{"compound": "Ti3AsSe3", "space_group": "P6_3/m", "method": "PET-OMat-S (machine-learned potential)", "lowest optical phonon at the zone centre (negative if imaginary) [cm⁻¹]": 81.63}
{"compound": "GaIn3Sc2N6", "space_group": "Pm", "system": "neutral In-on-Sc antisite (In_Sc) (site 2 of 2), 24-site supercell, all Δμ = 0 relative to the elemental phases", "method": "DFT (PBEsol)", "formation energy [eV]": 4.33}
{"compound": "PtGe2", "space_group": "Fm-3m", "method": "r2SCAN meta-GGA", "volume [Å³/atom]": 18.1, "expt.": "PtGe2 (Pnnm): volume 17.39 Å³/atom (diffraction)"}
{"compound": "TiKPSe5", "space_group": "C2/m", "method": "DFT (PBEsol)", "volume [Å³/atom]": 27.2}